Calculated properties

Ge (space group P43212)
functional: MACE-MPA-0 (machine-learned potential)
shear modulus (Hill average): 36.53 GPa
Young's modulus (Hill average): 92.11 GPa
energy relative to the P63/mmc structure: 152.0 meV/atom
Poisson's ratio (Hill average): 0.261
Vickers hardness (empirical estimate): 5.517 GPa
longitudinal speed of sound in a polycrystal: 4.532 km/s
measured: Ge (Fd-3m): shear modulus 56.4 GPa (isotropic-solid value), Young's modulus 141 GPa (orientation average), Poisson's ratio 0.207 (isotropic average of measured elastic constants), Knoop hardness 7.65 GPa, longitudinal speed of sound 5400 m/s (low frequency)

Bi2O2Te (space group I4/mmm), on the lattice of Bi2O2Se
functional: MACE-MPA-0 (machine-learned potential)
shear modulus (Hill average): 42.68 GPa
Young's modulus (Hill average): 114.0 GPa
elastic constant C11: 171.4 GPa
elastic constant C12: 111.3 GPa
elastic constant C13: 86.23 GPa
elastic constant C33: 143.6 GPa

Ca3AsBr3 (space group Pm-3m), on the lattice of Ca3AsCl3
functional: PET-MAD-S 1.6 (machine-learned potential)
shear modulus (Hill average): 30.87 GPa
Young's modulus (Hill average): 77.25 GPa
elastic constant C11: 127.2 GPa
elastic constant C12: 13.96 GPa
elastic constant C44: 20.07 GPa
Poisson's ratio (Hill average): 0.251

PbSn4GeSe6 (space group C2/m)
functional: PET-OMAD-S (machine-learned potential)
shear modulus (Hill average): 25.77 GPa
Young's modulus (Hill average): 66.62 GPa
Poisson's ratio (Hill average): 0.292
longitudinal speed of sound in a polycrystal: 3.655 km/s
transverse speed of sound in a polycrystal: 1.980 km/s
elastic Debye temperature: 222.4 K

InGa4N5 (space group R3m)
functional: SevenNet-0 (machine-learned potential)
shear modulus (Hill average): 73.53 GPa
Young's modulus (Hill average): 191.9 GPa
elastic constant C11: 278.2 GPa
elastic constant C12: 111.9 GPa
elastic constant C13: 93.70 GPa
elastic constant C33: 324.6 GPa

Ni6MoNb (space group P-6m2)
functional: MACE-MPA-0 (machine-learned potential)
shear modulus (Hill average): 89.52 GPa
Young's modulus (Hill average): 236.1 GPa
elastic constant C11: 347.0 GPa
elastic constant C12: 159.8 GPa
elastic constant C13: 147.0 GPa
elastic constant C33: 350.8 GPa

BaSrZr2O6 (space group Pmm2)
functional: PBE
shear modulus (Hill average): 77.10 GPa
Young's modulus (Hill average): 195.6 GPa
Poisson's ratio (Hill average): 0.268
longitudinal speed of sound in a polycrystal: 6.574 km/s
transverse speed of sound in a polycrystal: 3.700 km/s

wurtzite gallium arsenide (space group P6_3mc)
functional: GFN1-xTB (tight binding)
shear modulus (Hill average): 29.97 GPa
Young's modulus (Hill average): 76.21 GPa
energy relative to the zinc blende structure: 3.64 meV/atom
Poisson's ratio (Hill average): 0.271
Vickers hardness (empirical estimate): 4.526 GPa
longitudinal speed of sound in a polycrystal: 4.375 km/s
measured: GaAs (F-43m): Young's modulus 117 GPa, Poisson's ratio 0.24, longitudinal speed of sound 5150 m/s; GaAs (cubic, F-43m): Knoop hardness 750 kgf/mm² (298 K); GaAs (phase not stated): shear modulus 46.6 GPa (isotropic average)